First-principles data

When Pt₈Ti [I4/mmm, no. 139] is calculated with EAM (force field), the average volume per atom is 15.2 A^3/atom. When it is measured, the volume is 14.96 Å³/atom (diffraction).

When the (11-20) facet of InScTe₂ [R-3m, no. 166] (10.4 Å thin film) is calculated with PET-MAD-S 1.6 (machine-learned potential), the surface energy is 0.47 J m⁻².

When Ag2Zn4AlGaSe8 [Amm2] is calculated with PET-MAD-S 1.6 (machine-learned potential), the transverse sound velocity v_t of the polycrystalline aggregate is 2.075 km s⁻¹ and the θ_D from elastic constants is 241.0 K.

We ran HSE06 on a neutral As-on-Sb antisite (site 1 of 3) in InGa5As3Sb3 [Pmm2] (24-atom cell, from the pure elements) (remark: doubtful: it includes the strain energy of another functional's geometry) and found that its energy of formation is -0.46 eV.

When a V_Ga⁰ center in GaPPt₅ [P4/mmm, no. 123] (cell size N_atoms = 28) is calculated with HSE06, the DOS within ~0.4 eV of E_F is 0.305 states/eV per atom.

When a Cd_Pd center (site 1 of 3) in P₃Pd₄Sr₂Zn [P-4m2, no. 115] (substituted fraction x = 1/16) is calculated with MACE-MPA-0 (machine-learned potential), the substitution energy E_sub is 0.87 eV.

When a S_O center in NiO₃Pt [R-3, no. 148] (substituted fraction x = 1/24) is calculated with r2SCAN (remark: not the ground state), the a is 5.189 Å, the unit cell dimension c is 13.81 Å, the mean distance between the dopant and its 4 nearest neighbours is 2.203 Å and the ΔV/V (per-atom volumes) is 2.418 %.

When a Sn_As center (site 1 of 2) in Al₃As₂Sb [P6₃mc, no. 186] (substituted fraction x = 1/16) is calculated with r2SCAN (remark: doubtful: the moment doesn't fit the electron count, so bands are partly filled on this k-mesh), the net magnetic moment of the simulation cell (spin only) is 0.554 μ_B and the largest atomic spin magnetic moment is 0.055 μ_B.

We ran optB88-vdW on a neutral Si-on-Ge antisite in In2GeSiO7 [Cm] (44-atom cell) and found that its calculated maximum bandgap in the neighbourhood of the Fermi energy is 2.509 eV and its calculated energy gap between occupied and unoccupied states is 2.509 eV.

When the (1 1 0) facet of Ir₄Zn₅ [I4/mmm, no. 139] (5.6 Å thin film) is calculated with PBEsol, the electron work function is 5.33 eV.

We ran AM05 on Li substituting for Ni (site 1 of 2) in Ni3Au [I4/mmm] (16.7% Li) and found that its DOS within ~0.4 eV of E_F is 1.383 states/eV per atom, its spin polarization near the Fermi level is -45.98 %, its net magnetic moment of the simulation cell (spin only) is 2.131 μ_B and its largest atomic spin magnetic moment is 0.460 μ_B.

We ran HSE12s on the (1 0 0) facet of B₂CoIrSr [I-4m2, no. 119] (7.5 Å thin film) and found that its electron work function is 3.87 eV.

We ran HSE06 on a H_Ge center in hexagonal-diamond Ge (substituted fraction x = 1/48) and found that its calculated energy gap between occupied and unoccupied states is 0.000 eV.

We ran r2SCAN+D3(BJ) on the (10-10) facet of Al₃CuGe₂Mg₃ [P-62m, no. 189] (11.6 Å thin film) and found that its electron work function is 3.86 eV.

We ran PBEsol on Zn substituting for Sn (site 1 of 2) in TiPt12Sn3 [P4/mmm] (1 in 6) and found that its substitution energy E_sub is -0.07 eV.

We ran MS0 on Y2SiSe [I41/amd] (remark: doubtful: it includes the strain energy of another functional's geometry) and found that its enthalpy of formation is -1.41 eV atom⁻¹.

We ran r2SCAN on a V_Ag⁰ center (site 1 of 3) in Ag₃La₄Pd [Pmm2, no. 25] (cell size N_atoms = 32) and found that its average displacement of first-nearest-neighbor atoms away from the defect site is -0.040 Å and its largest displacement magnitude among host-lattice atoms is 0.122 Å.

We ran PBEsol on AsI₆MnTl [P312, no. 149] and found that its largest atomic spin magnetic moment is 4.421 μ_B.

We ran r2SCAN on a W_Al center (6-fold site) in δ-Al₃Pd₂ (5.56% W-doped) and found that its DOS within ~0.4 eV of E_F is 0.349 states/eV per atom.

When an Ag_Pd center (next to 4 Hf and 8 Pd) in AlHfPd₆ [P4/mmm, no. 123] (substituted fraction x = 1/24) is calculated with BEEF-vdW (remark: doubtful: it includes the strain energy of another functional's geometry), the substitution energy E_sub is 0.82 eV.

We ran HISS+SOC on the (1 1 0) facet of ordered PbS₀.₅Se₀.₅ [I4₁/amd, no. 141] (10.6 Å thin film) (remark: doubtful: the gap is so narrow that the bands may be crossed or inverted) and found that its calculated energy gap is 0.09 eV. Experiment gives bulk PbS0.5Se0.5 (alloy, Fm-3m) a band gap of 0.33 eV (300 K).

We ran HSE06 on the (10-10) facet of Cl₆KRb₂Rh [P-3m1, no. 164] (12.1 Å thin film) and found that its calculated E_g (direct) is 3.680 eV.

When a Hg_Mn⁰ center in HgMnO₃ [R-3, no. 148] (relative to the pure elements, supercell of 40 atoms) is calculated with r2SCAN (remark: doubtful), the energy of formation is 7.52 eV.

When the (11-20) facet of Ag₄CuIn [P3m1, no. 156] (5.9 Å thin film) is calculated with HSE06, the calculated energy gap is 0.00 eV.

When the (1 0 0) facet of GeLaPt₂ [Pnma, no. 62] (3.8 Å thin film) is calculated with PBEsol, the electron work function is 3.67 eV.

When Sb₂TiV₅ [P-4m2, no. 115] is calculated with LDA, the DOS within ~0.4 eV of E_F is 1.175 states/eV per atom.

When a Cd_In center in CaInLaZn [F-43m, no. 216] (substituted fraction x = 1/8) is calculated with SevenNet-0 (machine-learned potential), the substitution energy E_sub is 0.31 eV.

When Pt3SO3 [R-3c] is calculated with r2SCAN (remark: doubtful: the cell and its end members may not have kept one structure), the ΔE_mix vs. Pm-3n Pt₃O₄ and Pm-3n Pt₃S₄ is 53.74 meV atom⁻¹.

We ran HSE12s on the (1 0 0) facet of S₂Sc₂Se [Immm, no. 71] (3.7 Å thin film) and found that its calculated energy gap is 2.44 eV.

We ran rMS-RPBEl on a Ga_Au center in AuPtRhTi [I-4m2, no. 119] (substituted fraction x = 1/8) (remark: doubtful: it includes the strain energy of another functional's geometry) and found that its substitution energy E_sub is -1.46 eV.

We ran BLYP on CrFeSiV [F-43m, no. 216] and found that its DOS within ~0.2 eV of E_F is 0.762 states/eV per atom, its mean carrier speed at the Fermi energy is 1.971 10⁵ m/s, its spin polarization near the Fermi level is -60.89 % and its largest atomic spin magnetic moment is 0.741 μ_B.

When a V_Au⁰ center (next to 6 Ag and 6 Au) in Ag₇Au₂InSn₂ [P3m1, no. 156] (cell size N_atoms = 48) is calculated with HSEsol, the DOS within ~0.4 eV of E_F is 0.270 states/eV per atom.